Calculated properties

Calculations on a dilute Cu solute in TiTa2C3 (space group Immm) with DFT-r2SCAN yield a solution energy of Cu relative to its pure element of 2.42 eV, a dissolution energy of copper at saturation of 2.42 eV, a relaxation volume of the Cu solute of 8.3 Å³ and a heat of solution at saturation minus that from the element of 0.00 eV.

With DFT-PBEsol, we obtain for Ti4MoCo (space group Cmmm) a theoretical band gap E$_{g}$ of 0.0 eV.

With the study of doping limits (r²SCAN, against HSE06's band edges), we obtain for SrSmAlO$_{4}$ (space group Cmcm, #63) a Fermi-level limit for hole doping, measured upward from the top of the valence band of 1.62 eV and an n-type dopability limit below the conduction-band minimum (CBM) of 1.11 eV.

With DFT-r2SCAN, we obtain for Th$_{2}$FeAl$_{4}$Ge$_{2}$ (space group I4/mmm, #139) a mean atomic volume of 20 Å³ per atom.

Calculations on the Li$_{5}$Cu$_{2}$Ge$_{2}$ (0001) surface (space group P-3m1, #164) with DFT-r2SCAN (remark: on (0001), O next to Li, H to Ge and Li) yield a dissociation barrier of adsorbed H$_{2}$O (r2SCAN) of 0.76 eV, a DFT-r2SCAN reaction barrier for H$_{2}$O dissociation starting from the free molecule and clean surface of 0.18 eV and a transition-state (TS) energy for H$_{2}$O splitting at the r2SCAN level of 0.176 eV.

Calculations on the SrLaMnNbO$_{6}$ (001) surface (space group Pc, #7) with DFT-r2SCAN yield a surface energy γ of 1.2 J m⁻².

Calculations on Bi17In6AlO36 (space group P1) with r²SCANh (remark: with spin-orbit coupling) yield a formation energy ΔE$_{cp}$ relative to the most competing phases of 87 meV/atom.

Calculations on Hf$_{2}$TaB$_{6}$ (space group P6/mmm, #191) with DFT-r2SCAN yield an elastic shear modulus of 236 GPa and an E-modulus of 550 GPa.

With G₀W₀@r²SCAN, we obtain for massicot (PbO) a theoretical QP gap at the G0W0 level of 3.09 eV. Experiment gives it a band gap of 2.5 eV (orthorhombic beta).

Calculations on Rh$_{3}$Cu$_{2}$Sb (space group P-3m1, #164) with DFT-r2SCAN (remark: −1.94 eV on another face) yield an energy of sulfur adsorption with the regularized-restored SCAN (r²SCAN) functional of -2.26 eV.

With DFT-r2SCAN, we obtain for the ScZr$_{2}$N$_{3}$ (103) surface (space group Immm, #71) (remark: on (103), next to N and Zr) a dissociation barrier of adsorbed H$_{2}$ (r2SCAN) of 0.65 eV, a DFT-r2SCAN reaction barrier for H$_{2}$ dissociation starting from the free molecule and clean surface of 0.541 eV, an E$_{ads}$(dissociated H$_{2}$, adjacent fragments, r2SCAN) of 0.30 eV and a transition-state (TS) energy for H$_{2}$ splitting at the r2SCAN level of 0.54 eV.

Calculations on NaBiTe$_{2}$ (space group R-3m, #166) (no spin) with DFT-r2SCAN yield a theoretical smallest direct gap of 1.67 eV.

With r²SCAN+rVV10, without spin-orbit coupling, at 300 K, we obtain for Y$_{3}$BiS$_{6}$ (space group P2$_{1}$/m, #11) an electron density-of-states effective mass of 0.92 m_0 and a hole DOS mass of 2.94 m_0.

With HSEsol, we obtain for thortveitite-type Sc$_{2}$Ge$_{2}$O$_{7}$ a magnetic moment of 0.0 μ_B/atom.

With DFT-HSE06, we obtain for ZrH$_{2}$As$_{2}$O$_{6}$ (space group P-3m1, #164) a theoretical smallest direct gap of 6.09 eV.

With DFT-r2SCAN, we obtain for the ScRhO$_{3}$ (010) surface (space group Pnma, #62) (remark: may be polar) a surface energy γ of 1.9 J m⁻².

Calculations on HoMgCu (space group P-62m) with DFT-r2SCAN yield a ρ of 6.72 g/cc and a density of states at the Fermi level of 0.726 per eV per atom.

Calculations on LiPd$_{6}$Pt (space group Fm-3m, #225) with DFT-r2SCAN yield a ρ of 11.95 g/cc, a formation energy ΔE$_{cp}$ relative to the most competing phases of -8 meV/atom, a cohesive energy per atom of 4.18 eV/atom and a density of states at the Fermi level of 1.33 per eV per atom.

Calculations on Cu$_{2}$ZnSiSeS$_{3}$ (space group Cm, #8) with DFT-HSE06 yield a theoretical smallest direct gap of 2.32 eV and a bandgap calculated with spin–orbit coupling (SOC) of 2.32 eV.

Calculations on PbLa4Se3 (space group I4/mmm) with r²SCAN+rVV10 yield a formation enthalpy of -1.9 eV/atom.

With DFT-r2SCAN, we obtain for the (100) surface of Cs16Hg7ZnI8Br24 (space group Cm) a surface energy γ of 0.1 J m⁻².

With r²SCAN+rVV10, we obtain for Sm2ZnSb4 (space group P-4m2) a mean atomic volume of 27 Å³ per atom.

With rev-vdW-DF2, we obtain for CdI2-type ZrTe$_{2}$ a formation enthalpy of -0.9 eV/atom. Measurements on ZrTe2 (P-3m1) find a formation enthalpy of -294.1 kJ/mol (powder, 298.15 K, fluorine combustion calorimetry).

With r²SCAN+rVV10, we obtain for Pt (space group Fm-3m) a ρ of 21.43 g/cc, a formation energy ΔE$_{cp}$ relative to the most competing phases of 1 meV/atom and a cohesive energy per atom of 6.12 eV/atom. Experimentally, it has a density of 21.46 g/cm³ (pure) and a cohesive energy of 5.84 eV per atom (0 K).